Calculated properties

## In2C (P2)
r²SCAN results
atomic volume: 21.6 Å^3/atom

## ordered AuCd0.5Zn0.5 (Fm-3m)
r2SCAN+rVV10 results
atomic volume: 17.0 Å^3/atom

## TiCsTe2 (R-3m)
r²SCAN results
atomic volume: 34.3 Å^3/atom

## V3Ti4SrO12 (C2/m)
r2SCAN+U results
atomic volume: 11.8 Å^3/atom

## NiMg2CuO4 (I4/mcm)
r2SCAN+U results
atomic volume: 9.3 Å^3/atom

## BeIr2Fe (Fm-3m)
r²SCAN results
atomic volume: 12.3 Å^3/atom

## MoCs8As14O4 (C2)
r2SCAN+rVV10 results
atomic volume: 33.7 Å^3/atom

## Sc2Te3 (Pnma)
r2SCAN+rVV10 results
atomic volume: 28.3 Å^3/atom
expt.: Sc2Te3 (Fddd): volume 29.41 Å³/atom (298 K, diffraction)

## Be2Ni (Pnma)
r²SCAN results
atomic volume: 8.4 Å^3/atom

## Cu5Si2S (R-3m)
r²SCAN results
atomic volume: 14.3 Å^3/atom

## Mn2SrGe (P4/nmm)
r²SCAN results
atomic volume: 21.8 Å^3/atom

## WRuCu2O6 (P-1)
r²SCAN results
atomic volume: 12.1 Å^3/atom